First-principles data

compound & symmetry & case & theory & remark & result & experimental value \\
\hline
CaCuW$_{2}$O$_{8}$ & P$\bar{1}$ & $\mathrm{P_{O}}$ center (site 4 of 4), sublattice concentration 1/32 & r²SCAN & - & lattice parameter along the a axis 4.903 angstrom; lattice parameter b 5.754 angstrom; lattice constant c 6.382 angstrom; average distance from the dopant site to its nearest neighbor 2.205 angstrom; volumetric strain based on volume per atom 4.374 % & - \\
Zr$_{3}$GeO$_{8}$ & I$\bar{4}$2m & $\mathrm{Sn_{Zr}}$ center (8-fold site), sublattice concentration 1/12 & r²SCAN & - & lattice parameter along the a axis 5.013 angstrom; lattice constant c 10.48 angstrom; mean distance between the dopant and its 8 nearest neighbours 2.196 angstrom; volumetric strain based on volume per atom -0.175 % & - \\
InAlS$_{2}$ & Ima2 & - & r²SCAN & - & lattice parameter along the a axis 6.867 angstrom; lattice parameter b 9.142 angstrom; lattice constant c 6.107 angstrom & - \\
Ca2AgGaN & P21/m & - & r²SCAN & - & lattice parameter along the a axis 7.380 angstrom; lattice parameter b 3.628 angstrom; lattice constant c 8.130 angstrom; density 4.581 g cm⁻³; avg. NN distance r$_{NN}$ 2.330 angstrom; β angle of the conventional unit cell 115.2 ° & - \\
Y11ErO18 & #157 & - & GGA-PBEsol & - & lattice parameter along the a axis 6.297 angstrom; lattice constant c 11.56 angstrom & - \\
ZnSiO$_{3}$ & Ibam & $\mathrm{Mo_{Si}}$ center, sublattice concentration 1/8 & r²SCAN & - & lattice parameter along the a axis 9.394 angstrom; lattice parameter b 10.86 angstrom; lattice constant c 5.509 angstrom; mean distance between the dopant and its 4 nearest neighbours 1.897 angstrom; volumetric strain based on volume per atom 0.937 % & - \\
InBP2 & P3m1 & Fe substituting for In (site 1 of 2), 1 in 8 & r²SCAN & - & lattice parameter along the a axis 3.532 angstrom; mean distance between the dopant and its 4 nearest neighbours 2.094 angstrom; volumetric strain based on volume per atom -5.823 % & - \\
In$_{5}$AsSb$_{4}$ & Cm & - & r²SCAN & - & lattice parameter along the a axis 15.16 angstrom; lattice parameter b 4.585 angstrom; lattice constant c 11.20 angstrom & - \\
Ta5Ga2C3 & R-3m & Cl substituting for C (site 2 of 2), 11.1% Cl & r²SCAN & - & lattice parameter along the a axis 3.150 angstrom; lattice constant c 48.85 angstrom; mean distance between the dopant and its 6 nearest neighbours 2.487 angstrom; volumetric strain based on volume per atom 3.439 % & - \\
Sc$_{5}$CoNi$_{4}$ & P4/mmm & - & GGA-PBEsol & - & lattice parameter along the a axis 3.114 angstrom; lattice constant c 15.56 angstrom; density 5.707 g cm⁻³; avg. NN distance r$_{NN}$ 2.691 angstrom; shortest interatomic distance 2.676 angstrom & - \\
WSe$_{2}$ & P$\bar{6}$m2 & $\mathrm{Mo_{W}}$ center (site 1 of 3), sublattice concentration 1/12 & r2SCAN+rVV10 & - & lattice parameter along the a axis 3.303 angstrom; lattice constant c 26.48 angstrom; mean distance between the dopant and its 6 nearest neighbours 2.531 angstrom; volumetric strain based on volume per atom -0.040 % & - \\
InAlSb2 & R3m & Ge substituting for In, under -1% of biaxial strain in the (0001) plane ({111} on the underlying cubic axes), 1 in 7 & GGA-PBEsol & - & lattice parameter along the a axis 4.440 angstrom; lattice constant c 22.14 angstrom; mean distance between the dopant and its 4 nearest neighbours 2.689 angstrom; volumetric strain based on volume per atom 0.290 % & - \\
Sr4SnS5 & I4/m & - & r²SCAN & - & lattice parameter along the a axis 9.511 angstrom; lattice constant c 6.001 angstrom; density 3.851 g cm⁻³; avg. NN distance r$_{NN}$ 2.993 angstrom; mean Sr–neighbor distance (6 nearest neighbors) 3.009 angstrom & - \\
In2Ga3P4As & Imm2 & - & GGA-PBEsol & - & lattice parameter along the a axis 3.995 angstrom; lattice parameter b 3.995 angstrom; lattice constant c 28.38 angstrom; density 4.674 g cm⁻³; avg. NN distance r$_{NN}$ 2.430 angstrom; shortest interatomic distance 2.382 angstrom & - \\
HfSn$_{2}$SiO$_{8}$ & I$\bar{4}$m2 & $\mathrm{Ga_{Si}}$ center, sublattice concentration 1/4 & r²SCAN & - & lattice parameter along the a axis 6.695 angstrom; lattice constant c 6.452 angstrom; mean distance between the dopant and its 4 nearest neighbours 1.837 angstrom; volumetric strain based on volume per atom 1.122 % & - \\
NbVC & P3m1 & - & r²SCAN & - & lattice parameter along the a axis 3.024 angstrom; lattice constant c 14.23 angstrom & - \\
c-In$_{2}$O$_{3}$ & - & $\mathrm{Fe_{In}}$ center (site 1 of 2), sublattice concentration 1/16 & r²SCAN & - & lattice parameter along the a axis 10.11 angstrom; mean distance between the dopant and its 6 nearest neighbours 2.067 angstrom; volumetric strain based on volume per atom -1.300 % & - \\
Li$_{5}$NBr$_{2}$ & Immm & $\mathrm{Cl_{Br}}$ center, sublattice concentration 1/8 & r²SCAN & - & lattice parameter along the a axis 3.877 angstrom; lattice parameter b 5.980 angstrom; lattice constant c 11.68 angstrom; mean distance between the dopant and its 6 nearest neighbours 2.601 angstrom; volumetric strain based on volume per atom -1.413 % & - \\
BaCu$_{2}$Te$_{2}$ & Pnma & $\mathrm{Se_{Te}}$ center (site 1 of 2), sublattice concentration 1/16 & r²SCAN & - & lattice parameter along the a axis 10.12 angstrom; lattice parameter b 4.434 angstrom; lattice constant c 11.41 angstrom; mean distance between the dopant and its 4 nearest neighbours 2.537 angstrom; volumetric strain based on volume per atom -1.069 % & - \\
MgRh2 & Fd-3m & Ba substituting for Mg, 1 in 8 & r²SCAN & - & lattice parameter along the a axis 7.334 angstrom; mean distance between the dopant and its 16 nearest neighbours 3.194 angstrom; volumetric strain based on volume per atom 4.079 % & - \\
Mg$_{3}$Sc$_{3}$Rh$_{2}$ & P$\bar{6}$2m & $\mathrm{Lu_{Sc}}$ center, sublattice concentration 1/9 & r²SCAN & - & lattice parameter along the a axis 7.548 angstrom; lattice constant c 3.246 angstrom; mean distance between the dopant and its 12 nearest neighbours 3.082 angstrom; volumetric strain based on volume per atom 1.065 % & - \\
AgHg$_{2}$AlS$_{4}$ & I$\bar{4}$2m & $\mathrm{Pb_{Ag}}$ center, sublattice concentration 1/5 & r²SCAN & - & lattice parameter along the a axis 5.921 angstrom; lattice constant c 11.04 angstrom; mean distance between the dopant and its 4 nearest neighbours 2.850 angstrom; volumetric strain based on volume per atom 2.772 % & - \\
Hf2ZrSnSe8 & P2/m & - & r2SCAN+D3(BJ) & - & lattice parameter along the a axis 6.576 angstrom; lattice parameter b 3.772 angstrom; lattice constant c 12.43 angstrom & - \\
Heusler FeCo$_{2}$Ga & - & $\mathrm{Pd_{Co}}$ center, sublattice concentration 1/16 & r²SCAN & - & lattice parameter along the a axis 5.706 angstrom; mean distance between the dopant and its 8 nearest neighbours 2.543 angstrom; volumetric strain based on volume per atom 1.839 % & - \\
RbZn$_{4}$As$_{3}$ & P4/mmm & - & r²SCAN & - & lattice parameter along the a axis 4.152 angstrom; lattice constant c 10.43 angstrom & a = 4.171, c = 10.355 Å (200 K, diffraction) \\
Ag2HgSnSe2Te2 & Fmm2 & Ga substituting for Sn, 1 in 4 & r²SCAN & - & lattice parameter along the a axis 8.568 angstrom; lattice parameter b 8.958 angstrom; lattice constant c 12.71 angstrom; mean distance between the dopant and its 4 nearest neighbours 2.537 angstrom; volumetric strain based on volume per atom -1.831 % & - \\
Heusler Co$_{2}$MnGa & - & - & r²SCAN & - & lattice parameter along the a axis 5.679 angstrom & a = 5.77 Å (L21, 298 K) \\
Ti2ZnGa & P4/mmm & Li substituting for Ga, 1 in 8 & r²SCAN & - & lattice parameter along the a axis 4.005 angstrom; lattice constant c 3.823 angstrom; mean distance between the dopant and its 12 nearest neighbours 2.796 angstrom; volumetric strain based on volume per atom 0.140 % & - \\
RbAmCO$_{5}$ & P6$_{3}$/mmc & $\mathrm{Hf_{Am}}$ center, sublattice concentration 1/6 & GGA-PBEsol & - & lattice parameter along the a axis 5.020 angstrom; lattice constant c 11.23 angstrom; mean distance between the dopant and its 2 nearest neighbours 1.938 angstrom; volumetric strain based on volume per atom 1.808 % & - \\
TiPt$_{5}$P & P4/mmm & $\mathrm{S_{P}}$ center, sublattice concentration 1/4 & r²SCAN & - & lattice parameter along the a axis 3.940 angstrom; lattice constant c 6.909 angstrom; mean distance between the dopant and its 8 nearest neighbours 2.510 angstrom; volumetric strain based on volume per atom 0.832 % & - \\
MoWS$_{2}$Te$_{2}$ & P$\bar{6}$m2 & - & rev-vdW-DF2 & - & lattice parameter along the a axis 3.334 angstrom; lattice constant c 13.30 angstrom & - \\
AuCu I & - & $\mathrm{In_{Cu}}$ center, sublattice concentration 1/16 & r²SCAN & doubtful: the k-mesh, or the interpolation on it, may be too coarse & lattice parameter along the a axis 2.928 angstrom; lattice constant c 3.458 angstrom; mean distance between the dopant and its 12 nearest neighbours 2.837 angstrom & - \\